r2SCAN predicts that MoWV (Fmm2) has a magnetization M of 0.00 μB per atom.
PBE predicts that PdY2Si3 (P6/mmm) has a density of 5.22 g/cc, an E_compound − E_competing phases of -57 meV per atom, a cohesive energy per atom of 5.21 eV/atom and an electronic DOS g(E_F) of 0.39 per eV per atom.
r2SCAN+rVV10 predicts that MnK2I4 (P21/m) has a theoretical electronic band gap of 3.21 eV.
HSE06 gives TiBaSe3 (Cmc21) a theoretical smallest valence-to-conduction band separation at the same k-point of 0.05 eV. Experimentally, TiBaSe3 (P31c) has a band gap of 0.2 eV (lowest absorption edge in polarised infrared transmission).
G0W0@r2SCAN predicts that beta-SrCN2 (R-3m) has an offset of the lowest direct bandgap above the fundamental bandgap in one-shot GW before excitonic corrections of 0.97 eV.
r2SCAN+U gives MoVTlCl6 (P3m1) a V/N of 30.3 Å^3/atom.
PBE predicts that Pd2Os8Hf9 (I4/mmm) has a density of 16.88 g/cc, an E_compound − E_competing phases of 8 meV per atom, a cohesive energy per atom of 7.64 eV/atom and an electronic DOS g(E_F) of 0.20 per eV per atom.
r2SCAN predicts that AlBe2SbO6 (C2) has an elastic shear modulus of 118.9 GPa and a modulus of elasticity in tension of 293 GPa.
r2SCAN gives VBaS3 (P21/c) a V/N of 24.2 Å^3/atom. In experiments on VBaS3 (P63/mmc), the volume is 22.06 Å³/atom (diffraction).
PBE gives Rh2DyPr (Fm-3m) (remark: 4f moments left out) a magnetization M of 0.00 μB per atom.
r2SCAN+U gives CrSeO4F (P4/n) a density of 4.45 g/cc and an E_compound − E_competing phases of -23 meV per atom.
r2SCAN+U+rVV10 predicts that Ti6Cd13LiCl38 (R-3) has a V/N of 24.1 Å^3/atom.
PBE gives In2Au (P63/mmc) a density of 8.84 g/cc, an E_compound − E_competing phases of 195 meV per atom, a cohesive energy per atom of 2.61 eV/atom and an electronic DOS g(E_F) of 0.25 per eV per atom. When In2Au (Fm-3m) is measured, the density is 10.3 g/cm³.
r2SCAN predicts that FeRhIr (I4mm) has a V/N of 13.4 Å^3/atom.
HSE06 predicts that Pb2MgF6 (P-3m1) has a ΔH_f of -2.74 eV/atom.
r2SCAN gives PtY6As2 (P-62m) a ΔH_f of -1.04 eV/atom.
r2SCAN+U gives V5Li2O12 (P1) (remark: the magnetic order is undecided) a magnetization M of 0.16 μB per atom.
PBE predicts that ZnSO4 (I-4) has a V/N of 16.0 Å^3/atom. Measurements on ZnSO4 (Pnma) find a volume of 11.55 Å³/atom (diffraction).
r2SCAN+rVV10 gives Bi2AuNd (P4/nmm) a ΔH_f of -0.67 eV/atom.
r2SCAN gives Au3Er11 (P21/m) a density of 10.60 g/cc and an electronic DOS g(E_F) of 0.90 per eV per atom.
HSE06 predicts that Au4Br3Cl (Imm2) has a theoretical electronic band gap of 2.55 eV.
r2SCAN predicts that NiMnSb (P63/mmc) has a magnetization M of 1.27 μB per atom. In experiments on NiMnSb (half-Heusler, F-43m), the saturation moment per atom is 1.3 μB (approximate value).
r2SCAN gives PaThFe2N4 (P4/mmm) a density of 10.64 g/cc, an E_compound − E_competing phases of 74 meV per atom, a cohesive energy per atom of 6.27 eV/atom and an electronic DOS g(E_F) of 0.41 per eV per atom.
r2SCAN+U predicts that PdMn2F6 (P-31m) has a V/N of 13.1 Å^3/atom.
PBE predicts that Fe2PrB6 (Pmma) (remark: 4f moments left out) has a maximum local magnetic moment of 1.18 μ_B, a saturation magnetisation μ_0M_s of 0.00 T, an absolute value of the spin polarization at E_F of 0.0 % and a lowest energy among non-FM spin configurations, referenced to FM of -27 meV per magnetic atom.
PBEsol predicts that Cu5KS4 (P-4m2) has a density of 4.82 g/cc and an electronic DOS g(E_F) of 0.56 per eV per atom.
r2SCAN predicts that Al3MnLa (I-4m2) has a maximum local magnetic moment of 3.86 μ_B, a saturation magnetisation μ_0M_s of 0.43 T, an absolute value of the spin polarization at E_F of 41 % and a lowest energy among non-FM spin configurations, referenced to FM of 87.9 meV per magnetic atom.
r2SCAN gives CsCuO2 (Cmcm) a V/N of 21.9 Å^3/atom. Experiment gives it a volume of 21.59 Å³/atom (diffraction).
PBEsol gives Be4Ni3 (R-3) a density of 5.88 g/cc and an electronic DOS g(E_F) of 0.41 per eV per atom.
PBE predicts that Mn2NiMgF8 (Immm) has a magnetization M of 0.67 μB per atom.
r2SCAN predicts that SrCaH4 (P21/m) has a magnetization M of 0.00 μB per atom.
r2SCAN+rVV10 gives CoLi2F4 (Cmmm) a ΔH_f of -2.71 eV/atom.